Simulation summary

[HLE17] TaW2Mo (F-43m), (110) surface, 11.2 Å film: density of states within about 0.2 eV of the Fermi level = 0.716 states/eV per atom
[BEEF-vdW] Nb₃Ta₃AsP₅ (P1, No. 1), W-on-Ta substitution (next to 4 As and 2 P), 1-in-12 replacement: substitution energy = 0.97 eV
[r2SCAN] Y6CSe5 (C2/m), (010) surface, 17.8 Å film: mean distance to the nearest neighbour = 2.655 Å, distance between the film's outermost nuclei = 16.27 Å, shortest distance between two atoms = 2.407 Å
[PBEsol] Ba2AgCu3As4 (P-4m2): density of states within about 0.4 eV of the Fermi level = 0.358 states/eV per atom
[PET-OMat-S (machine-learned potential)] NiCo₂Ru (R3m, No. 160), (112̄0) face, 5.1 Å thick film: surface energy = 2.40 J/m²
[r2SCAN] TcSrO₃ (C2/m, No. 12), (100) face, 6.1 Å thick film: ionization energy = 3.35 eV
[PBEsol] BaFe2Se4 (I4/m), (101) surface, 4.3 Å film (remark: not the ground state; doubtful): work function = 4.40 eV
[PET-OMat-S (machine-learned potential)] Pd₂GdSi₃ (P6/mmm, No. 191): bulk modulus = 114 GPa
[HSE06] Cd₂BeMgTe₄ (Cm, No. 8): calculated band gap = 2.22 eV
[r2SCAN+rVV10] GaCoIrSc (F4̄3m, No. 216), La-on-Sc substitution, 1-in-8 replacement: substitution energy = 2.94 eV
[r2SCAN] Co₈MoNb₃ (P3m1, No. 156): formation energy = -0.06 eV per atom
[r2SCAN] AlAg₇ (C2/m, No. 12): density of states within about 0.4 eV of the Fermi level = 0.281 states/eV per atom
[PBEsol] MnV₃ (Pm3̄n, No. 223), neutral vanadium vacancy, 32-atom cell, V-rich growth conditions: formation energy = 3.16 eV
[HISS] barium cadmium pyrophosphate (BaCdP₂O₇) (P1̄, No. 2), N-on-O substitution (site 2 of 7), 1-in-28 replacement: calculated widest gap near the Fermi level = 3.677 eV, calculated gap between filled and empty levels = 3.677 eV, net spin moment of the cell = 1 μB, largest spin moment on one atom = 0.591 μB
[r2SCAN+SOC] Pt₂HfMgSr (I4̄m2, No. 119), (100) face, 6.5 Å thick film: density of states within about 0.2 eV of the Fermi level = 0.487 states/eV per atom
[HISS] triclinic CuWO4 (P-1) (remark: not the ground state; doubtful): calculated widest gap near the Fermi level = 3.875 eV; vs experiment: band gap = 2.3 eV
[optPBE-vdW] ScAl4N5 (I-4m2), neutral Sc vacancy, 50-atom cell: calculated widest gap near the Fermi level = 1.872 eV, calculated gap between filled and empty levels = 0.444 eV; vs experiment: Sc0.20Al0.80N (wurtzite, P63mc): band gap = 5.4 eV (film, optical absorption)
[r2SCAN] Al₂Zr₃HfC₂ (P3m1, No. 156), Ge-on-C substitution (next to 6 Zr), 1-in-8 replacement: substitution energy = 3.13 eV
[r2SCAN] Nb₂BGe (P6₃/mmc, No. 194), neutral Nb vacancy, vs. pure elements, 32 atoms/cell (remark: doubtful): formation energy = 4.74 eV
[HSE06] ScY₁₂La₃ (P4/mmm, No. 123), neutral La vacancy (site 2 of 2), vs. pure elements, 32 atoms/cell (remark: doubtful: it includes the strain energy of another functional's geometry): formation energy = 1.80 eV
[HSE12s] RuAl8 (I4/mmm): calculated band gap = 0.00 eV
[r2SCAN] Al₆GaInN₈ (P3m1, No. 156): formation energy = -1.31 eV per atom
[r2SCAN+rVV10] Ga₄CuAg (P4/mmm, No. 123), (101) face, 13.7 Å thick film (remark: doubtful: the cells may differ in a second way, such as a distortion that only some of them made, so their differences needn't come from the stated change): work function = 4.38 eV
[PBEsol] Zr₃Hf₂C₂N₃ (I4/mmm, No. 139), (110) face, 4.6 Å thick film: surface energy = 1.87 J/m²